First-principles data

We ran MACE-MPA-0 (machine-learned potential) on AuAg7InBi (Pm) and found that its atomic volume is 20.7 Å^3/atom.
We ran PET-OMAD-S (machine-learned potential) on Ba2TiMoO6 (P4/mmm) and found that its frequency of the lowest Γ-point optical mode (negative values denote imaginary frequencies) is 103.2 cm⁻¹.
When WReS2Se2 (P3m1) is calculated with DFT-LDA (remark: doubtful: it includes the strain energy of another functional's geometry), the E_form is -0.55 eV atom⁻¹.
We ran GFN1-xTB (tight binding) on Ru (-0.75% (10-10) biaxial strain) and found that its atomic volume is 13.9 Å^3/atom. In the lab, unstrained Ru (P63/mmc) shows a volume of 13.57 Å³/atom (diffraction).
When matlockite-type BaFCl is calculated with DFT-LDA, the electron effective mass m* is 0.51 m_0.
We ran SCAN on β-Sn3N4 (P63/m) (-2% biaxial strain in the (0001) plane) and found that its atomic volume is 16.2 Å^3/atom.
When TiSiC2 (P63mc) (lattice parameters set to HfSiC2 values) is calculated with HSEsol, the theoretical minimum direct band gap is 1.753 eV.
When HgZnS2 (P3m1) (-3.6% biaxial strain in the (0001) plane) is calculated with HSE06@PBE, the theoretical bandgap energy is 1.32 eV.
When AgNbN2 (R-3m) is calculated with GGA-PBEsol (remark: doubtful: it includes the strain energy of another functional's geometry), the E_form is -0.27 eV atom⁻¹.
We ran rev-vdW-DF2 on CrSe2 (P-3m1) (-1.5% biaxial strain in the (0001) plane) and found that its net magnetic moment μ is 0.72 μB per atom.
When Mg2Ge2N3Cl3 (R3) is calculated with AM05, the direction-averaged hole mass mh (harmonic mean) is 1.365 m_0.
When MgZn3O4 (P3m1) (-2.4% (11-20) biaxial strain) is calculated with AM05, the direction-averaged hole mass mh (harmonic mean) is 0.835 m_0.
We ran GGA-PBE on γ-TiH (P42/mmc) (+3% (001) biaxial strain) and found that its strain along the (001) plane normal is -2.780 %.
When Mo3ZrS8 (P-6m2) is calculated with r2SCAN+D3(BJ), the atomic volume is 18.9 Å^3/atom.
We ran HSE on a sheet of TiNBr and found that its ionisation energy is 6.98 eV.
We ran PET-OMat-S (machine-learned potential) on ZnSiPAs (R3m) and found that its bulk modulus B0 is 68 GPa.
We ran GGA-PBE on akimotoite (MgSiO3) (R-3) (ε_biax = -3% in the (0001) plane, all other strains zero) and found that its electron effective mass m* is 0.41 m_0.
When SrHfO3 (Imma) (-1.5% biaxial strain in the (001) plane) is calculated with HSE06@PBE, the theoretical minimum direct band gap is 5.792 eV. When SrHfO3 (Pnma) is measured, the band gap is 6.1 eV (film, spectroscopic ellipsometry).
When Bi2Te2S (R-3m) (+1.6% biaxial strain in the (0001) plane) is calculated with PBE+D3(BJ), the strain along the (0001) plane normal is -1.904 %.
We ran MACE-MPA-0+D3(BJ) (machine-learned potential) on ScGaAl2O6 (R3) and found that its C44 is 97.83 GPa, its Poisson's ratio νH in the Hill approximation is 0.287, its vL (polycrystal) is 8.708 km/s, its speed of sound (shear waves, polycrystal) is 4.761 km/s and its θD^el is 743.2 K.
We ran SevenNet-l3i5 (machine-learned potential) on LaScO3 (P3m1) and found that its atomic volume is 14.2 Å^3/atom. Measurements on LaScO3 (Pnma) find a volume of 13.31 Å³/atom (diffraction).
When WSnTe4 (P-6m2) is calculated with rev-vdW-DF2, the density is 8.005 g/cm³, the average nearest-neighbor distance is 2.918 Å, the lattice parameter a is 3.611 Å, the lattice constant c is 14.93 Å and the mean distance between the tin site and the 6 closest atoms is 3.086 Å.
We ran PET-OMat-S (machine-learned potential) on Pb2TeS (R-3m) (-1.5% (0001) biaxial strain) (remark: without LO-TO splitting) and found that its highest-frequency Γ mode without LO–TO splitting is 161 cm⁻¹.
When PbSiP2 (R3m) is calculated with DFT-LDA (remark: doubtful: the gap is so narrow that the bands may be inverted), the electron effective mass m* is 0.30 m_0.
We ran B3LYP on Cu2ScGaO4 (P-3m1) and found that its theoretical bandgap energy is 2.96 eV.
We ran PET-OMat-S (machine-learned potential) on InBAsP (Pmn21) and found that its bulk modulus B0 is 82 GPa.
When CrFeB4 (P-6m2) is calculated with GGA-PBEsol, the D(E) averaged from about 0.2 eV below to about 0.2 eV above EF is 0.478 states/eV per atom.
When TaNbAsP (Imm2) (at 7.5 GPa) is calculated with GGA-PBE, the maximum distance from P to its first-shell neighbors is 2.540 Å and the relative volume change is -3.777 %.
We ran GGA-PBEsol on AgNbS3 (R3c) (remark: doubtful: the gap is so narrow that the bands may be inverted) and found that its direction-averaged hole mass mh (harmonic mean) is 0.787 m_0.
We ran GGA-PBEsol on Ti2TaVSi8 (C222) and found that its D(E) averaged from about 0.4 eV below to about 0.4 eV above EF is 0.314 states/eV per atom.
When L12 PdCu3 (Pm-3m) is calculated with GGA-PBE, the C44 is 70.41 GPa, the Poisson's ratio νH in the Hill approximation is 0.349, the vL (polycrystal) is 4.701 km/s, the speed of sound (shear waves, polycrystal) is 2.263 km/s and the θD^el is 323.8 K. When PdCu3 (disordered fcc (A1), Fm-3m) is measured, the Debye temperature is 323 K (calorimetric).
When zinc-blende SiGe (F-43m) is calculated with DFT-LDA, the atomic volume is 20.6 Å^3/atom.